First-principles data

Q: What does r²SCAN+D3(BJ) give for triclinic C10H10CuN2S8 [P-1]?
A: The DOS within ~0.4 eV of E_F is 0.153 states/eV per atom.

Task: estimate the r²SCAN result for AlPO4 [P6422] (+2% biaxial strain in the (0001) plane).
Answer: volume 14 Å^3/atom
In the lab, unstrained AlPO4 (P3221) shows a volume of 12.88 Å³/atom (298 K, diffraction).

Task: estimate the r²SCAN result for MgCd2Zn3S6 [P3m1] (P3m1 order with 29% unlike pairs).
Answer: ΔE relative to the P3m1 ordered structure (14% unlike pairs) 1.462 meV per atom

Task: estimate the r²SCAN+D4 result for C6H4N2O4 [P21/c] (at 1.5 GPa) (remark: doubtful).
Answer: hole eff. mass (directional harmonic avg.) 4.163 mₑ

Q: What does rVV10 give for GeWS2Se2 [C2/m]?
A: The calculated energy band gap is 0.0 eV.

Q: What does rVV10 give for CH2ClI [Pna21] (-1% biaxial strain in the (001) plane)?
A: The calculated energy band gap is 3.1 eV.

Q: What does PET-OMat-S (machine-learned potential) give for NiAs-type VS [P63/mmc]?
A: The heat of formation is -0.9 eV per atom.
Measurements on it find a formation enthalpy of -188 kJ/mol, or -0.974 eV/atom (B8, 298 K).

Task: estimate the DD-PBE0 result for TlYbBr3 [Pm-3m] (remark: 4f levels left out).
Answer: calculated energy band gap 5.2 eV

Task: estimate the AM05 result for CsCl-type AuTi (7.5 GPa).
Answer: volume 16 Å^3/atom
Measurements on AuTi (Pm-3m) at ambient pressure find a volume of 17.23 Å³/atom (diffraction).

Task: estimate the r²SCAN result for Zr2FeAl3 [P63/mmc] (remark: not the ground state; doubtful).
Answer: K_0 122 GPa

Task: estimate the r²SCAN+rVV10 result for orthorhombic CoLi4N2 [Immm].
Answer: heat of formation -0.4 eV per atom

Q: What does r²SCAN+D3(BJ) give for monoclinic sulphur (S) [P21/c] ((010) in-plane biaxial strain of -1%)?
A: The volume is 24 Å^3/atom.
When unstrained S (P21/c) is measured, the volume is 24.30 Å³/atom (diffraction).

Q: What does GGA-PBEsol give for tetragonal BiCaCu [P4/nmm]?
A: The K_0 is 50 GPa.

Task: estimate the PET-OMat-S+D3(BJ) (machine-learned potential) result for monoclinic CdMg2Te4Zn [C2].
Answer: Voigt–Reuss–Hill shear modulus 13.70 GPa, modulus of elasticity (Hill average) 36.91 GPa, max. Γ phonon freq. (computed cell) 281.6 cm^-1, ΔE vs. P-4m2 order -2.933 meV per atom, Hill-averaged Poisson ratio 0.347 and polycrystalline longitudinal sound velocity 3.508 km/s

Task: estimate the PET-MAD-S 1.6 (machine-learned potential) result for orthorhombic Al3Au2GaV2 [Fmmm].
Answer: K_0 146 GPa

Task: estimate the r²SCAN result for Cs6OSe2 [P-3m1] (at 0.5 GPa).
Answer: electron effective mass m* 0.40 mₑ

Q: What does GGA-PBEsol give for tetragonal FeIr6W [P4/mmm]?
A: The net magnetic moment μ is 0.0 μ_B/atom.

Task: estimate the LDA result for AuCu2Mg [I-4m2].
Answer: DOS within ~0.2 eV of E_F 0.302 states/eV per atom and average Fermi velocity 10.83 10⁵ m/s

Task: estimate the GGA-PBEsol result for cubic BaNaSbZn [F-43m] (keeping the NaBaHgSb lattice).
Answer: calculated direct gap E_g,dir 0.865 eV

Task: estimate the SG4 result for monoclinic Au3Cu2La2 [C2/m] (2 GPa).
Answer: volume 20 Å^3/atom

Q: What does GGA-PBEsol give for orthorhombic Cu2SiTe4Zn [Fmm2]?
A: The calculated energy band gap is 0.2 eV.
Experiment gives Cu2SiTe4Zn (stannite, I-42m) a band gap of 1.47 eV (300 K, direct).

Q: What does r²SCAN give for anti-ReO3 copper(I) nitride (sheared by +3.6% between the [001] and [110] axes)?
A: The avg. NN distance r_NN is 1.894 Å, the shortest center-to-vertex distance in the N coordination polyhedron is 1.894 Å and the longest N–X distance (X = first-shell neighbor) is 1.894 Å.

Q: What does r²SCAN+rVV10 give for trigonal F6Mn2Pb [P-31m]?
A: The electron effective mass m* is 0.65 mₑ.

Task: estimate the sX-LDA result for monoclinic Ba2BiOPZn2 [Cm].
Answer: calculated direct gap E_g,dir 0.446 eV